First-principles data

crystal  space group  method  remark  result  measured
TaTi2CN2  Cm  DFT (r2SCAN)  -  mass per unit volume 8.419 g/cm^3; nearest-neighbor distance averaged over all atoms 2.160 Å; lattice parameter a 7.542 Å; b lattice parameter 2.953 Å; lattice constant c 5.790 Å; conventional unit cell angle β 104.4 °  -
ScRu$_3$C  Pm-3m, no. 221  DFT (r2SCAN)  -  mass per unit volume 8.963 g/cm^3; nearest-neighbor distance averaged over all atoms 2.196 Å; lattice parameter a 4.056 Å; mean Sc-site bond distance (CN = 12) 2.868 Å  a = 4.031 Å (filled Cu3Au type, slightly carbon-deficient ScRu3C1-x, in equilibrium with Ru and C)
Zn$_2$C  P6$_3$/mmc, no. 194  DFT (r2SCAN)  -  mass per unit volume 5.672 g/cm^3; nearest-neighbor distance averaged over all atoms 2.123 Å; lattice parameter a 3.374 Å; lattice constant c 8.478 Å; mean Zn-site bond distance (CN = 3) 2.123 Å  -
LaAg$_4$Zn$_2$  I4/mmm, no. 139  DFT (r2SCAN)  -  mass per unit volume 8.737 g/cm^3; nearest-neighbor distance averaged over all atoms 2.775 Å; lattice parameter a 7.051 Å; lattice constant c 5.361 Å; mean Zn-site bond distance (CN = 10) 2.842 Å  -
TaNb$_6$Zn  Pm-3, no. 200  DFT (r2SCAN)  -  mass per unit volume 9.398 g/cm^3; nearest-neighbor distance averaged over all atoms 2.676 Å; lattice parameter a 5.217 Å; mean Zn-site bond distance (CN = 12) 2.919 Å  -
cotunnite-type PbBr2  Pnma  DFT (PBEsol)  -  mass per unit volume 6.822 g/cm^3; nearest-neighbor distance averaged over all atoms 2.976 Å; lattice parameter a 7.949 Å; b lattice parameter 4.679 Å; lattice constant c 9.607 Å; average distance from the Br site to its first coordination shell 3.108 Å  density 6.69 g/cm³ (orthorhombic, 298 K), a = 8.059, b = 4.732, c = 9.54 Å (diffraction, on the paper's own axes)
MoSnS$_2$Se$_2$  Pm, no. 6  r2SCAN+rVV10  -  mass per unit volume 5.300 g/cm^3; nearest-neighbor distance averaged over all atoms 2.471 Å; lattice parameter a 5.811 Å; b lattice parameter 3.535 Å; lattice constant c 6.665 Å; conventional unit cell angle β 92.08 °  -
RhIr  P-3m1, no. 164  DFT (r2SCAN)  -  mass per unit volume 17.48 g/cm^3; nearest-neighbor distance averaged over all atoms 2.692 Å; lattice parameter a 2.719 Å; lattice constant c 8.761 Å; mean Ir-site bond distance (CN = 12) 2.707 Å  -
PtCuAl2  P-6m2  DFT (r2SCAN)  -  mass per unit volume 9.090 g/cm^3; nearest-neighbor distance averaged over all atoms 2.580 Å; lattice parameter a 2.880 Å; lattice constant c 7.948 Å; mean Pt-site bond distance (CN = 12) 2.747 Å  -
HfPd  P4/nmm  DFT (r2SCAN)  -  mass per unit volume 13.02 g/cm^3; lattice parameter a 3.402 Å; lattice constant c 6.279 Å; mean Hf-site bond distance (CN = 14) 3.098 Å  -
ordered Mg$_{0.5}$Cd$_{0.5}$Se  R3m, no. 160  DFT (r2SCAN)  -  mass per unit volume 4.445 g/cm^3; nearest-neighbor distance averaged over all atoms 2.593 Å; lattice parameter a 4.273 Å; lattice constant c 20.88 Å; shortest Cd nearest-neighbor distance 2.645 Å  -
BaSrZnSi  R3m, no. 160  DFT (r2SCAN)  -  mass per unit volume 3.803 g/cm^3; nearest-neighbor distance averaged over all atoms 2.921 Å; lattice parameter a 4.317 Å; lattice constant c 25.84 Å; mean Si-site bond distance (CN = 3) 2.493 Å  -
SrIn$_4$AgPd$_2$  Immm, no. 71  DFT (r2SCAN)  -  mass per unit volume 8.020 g/cm^3; nearest-neighbor distance averaged over all atoms 2.823 Å; lattice parameter a 4.019 Å; b lattice parameter 8.075 Å; lattice constant c 11.07 Å; mean Ag-site bond distance (CN = 2) 2.785 Å  -
ordered Al$_{0.75}$Ga$_{0.25}$Se$_2$  P1, no. 1  r2SCAN+D3(BJ)  -  mass per unit volume 4.184 g/cm^3; nearest-neighbor distance averaged over all atoms 2.362 Å; lattice parameter a 6.281 Å; b lattice parameter 6.969 Å; lattice constant c 8.186 Å; average distance from Ga to its 4 nearest neighbors 2.437 Å  -
WCo2Ni  P4/mmm  DFT (r2SCAN)  -  mass per unit volume 13.15 g/cm^3; nearest-neighbor distance averaged over all atoms 2.507 Å; lattice parameter a 3.622 Å; lattice constant c 3.468 Å; mean Co-site bond distance (CN = 12) 2.525 Å  -
Li$_4$Cu  I4/mmm, no. 139  DFT (r2SCAN)  -  mass per unit volume 1.795 g/cm^3; nearest-neighbor distance averaged over all atoms 2.693 Å; lattice parameter a 2.844 Å; lattice constant c 20.89 Å; mean Li-site bond distance (CN = 12) 2.942 Å  -
PdNiSi2  Cm  DFT (r2SCAN)  -  mass per unit volume 7.097 g/cm^3; nearest-neighbor distance averaged over all atoms 2.371 Å; lattice parameter a 8.027 Å; b lattice parameter 3.265 Å; lattice constant c 4.094 Å; conventional unit cell angle β 105.2 °  -
GeS  Cmcm, no. 63  r2SCAN+rVV10  -  mass per unit volume 3.631 g/cm^3; nearest-neighbor distance averaged over all atoms 2.239 Å; lattice parameter a 3.429 Å; b lattice parameter 13.48 Å; lattice constant c 4.142 Å; mean S-site bond distance (CN = 2) 2.239 Å  GeS (amorphous): density 3.31 g/cm³
MgCdHg$_2$Te$_4$  P3m1, no. 156  DFT (r2SCAN)  -  mass per unit volume 6.208 g/cm^3; nearest-neighbor distance averaged over all atoms 2.829 Å; lattice parameter a 4.627 Å; lattice constant c 15.12 Å; mean Te-site bond distance (CN = 4) 2.834 Å  -
La2InFeO6  R-3  hybrid DFT (HSE06)  not the ground state  mass per unit volume 6.925 g/cm^3; nearest-neighbor distance averaged over all atoms 2.097 Å; lattice parameter a 5.747 Å; lattice constant c 13.69 Å; mean Fe-site bond distance (CN = 6) 2.016 Å  -
Hf3TaP4  P3m1  DFT (r2SCAN)  -  mass per unit volume 9.992 g/cm^3; nearest-neighbor distance averaged over all atoms 2.553 Å; lattice parameter a 3.648 Å; lattice constant c 12.12 Å; mean Ta-site bond distance (CN = 6) 2.551 Å  -
B7PSb6  I-4m2  DFT (r2SCAN)  -  mass per unit volume 5.813 g/cm^3; nearest-neighbor distance averaged over all atoms 2.219 Å; lattice parameter a 3.640 Å; lattice constant c 36.11 Å; mean B-site bond distance (CN = 4) 2.232 Å  -
Ca$_3$CdO$_4$  Pmmm, no. 47  hybrid DFT (HSE06)  -  mass per unit volume 4.539 g/cm^3; nearest-neighbor distance averaged over all atoms 2.377 Å; lattice parameter a 3.382 Å; b lattice parameter 4.775 Å; lattice constant c 6.720 Å; mean Ca-site bond distance (CN = 6) 2.384 Å  -
Pb4MgS3Se2  I4mm  DFT (r2SCAN)  -  mass per unit volume 6.970 g/cm^3; nearest-neighbor distance averaged over all atoms 2.771 Å; lattice parameter a 4.215 Å; lattice constant c 29.69 Å; mean Mg-site bond distance (CN = 6) 2.863 Å  -
La$_2$S$_2$Se  Immm, no. 71  DFT (r2SCAN)  -  mass per unit volume 4.182 g/cm^3; nearest-neighbor distance averaged over all atoms 2.909 Å; lattice parameter a 4.338 Å; b lattice parameter 5.568 Å; lattice constant c 13.84 Å; mean La-site bond distance (CN = 6) 2.936 Å  -
Ta$_6$CSb  R-3, no. 148  DFT (r2SCAN)  -  mass per unit volume 14.93 g/cm^3; nearest-neighbor distance averaged over all atoms 2.258 Å; lattice parameter a 7.969 Å; lattice constant c 7.399 Å; average distance from the Ta site to its first coordination shell 2.156 Å  -
Zn2Hg2Se3Te  P3m1  DFT (r2SCAN)  -  mass per unit volume 6.765 g/cm^3; nearest-neighbor distance averaged over all atoms 2.549 Å; lattice parameter a 4.253 Å; lattice constant c 14.04 Å; mean Zn-site bond distance (CN = 4) 2.557 Å  -
Mo$_2$RhS$_2$Se$_4$  P3m1, no. 156  r2SCAN+rVV10  -  mass per unit volume 6.075 g/cm^3; nearest-neighbor distance averaged over all atoms 2.472 Å; lattice parameter a 3.307 Å; lattice constant c 19.47 Å; mean Rh-site bond distance (CN = 6) 2.384 Å  -
Ca$_3$AlN  Pm-3m, no. 221  DFT (r2SCAN)  -  mass per unit volume 2.284 g/cm^3; nearest-neighbor distance averaged over all atoms 2.650 Å; lattice parameter a 4.894 Å; mean Al-site bond distance (CN = 12) 3.460 Å  -
Ca$_2$Au$_3$Si  Pmm2, no. 25  DFT (r2SCAN)  -  mass per unit volume 8.879 g/cm^3; nearest-neighbor distance averaged over all atoms 2.726 Å; lattice parameter a 3.708 Å; b lattice parameter 4.502 Å; lattice constant c 7.833 Å; mean Ca-site bond distance (CN = 12) 3.203 Å  -
BaSrI$_2$Cl$_2$  R3m, no. 160  DFT (r2SCAN)  -  mass per unit volume 3.929 g/cm^3; nearest-neighbor distance averaged over all atoms 3.164 Å; lattice parameter a 5.618 Å; lattice constant c 25.50 Å; average distance from Cl to its 4 nearest neighbors 3.356 Å; average distance from I to its 4 nearest neighbors 3.365 Å  -
K$_2$AuBr$_2$Cl$_2$  Cmmm, no. 65  DFT (r2SCAN)  -  mass per unit volume 3.796 g/cm^3; nearest-neighbor distance averaged over all atoms 2.705 Å; lattice parameter a 9.857 Å; b lattice parameter 10.78 Å; lattice constant c 4.166 Å; mean nearest-neighbor distance d$_{NN}$(Br) 2.585 Å  -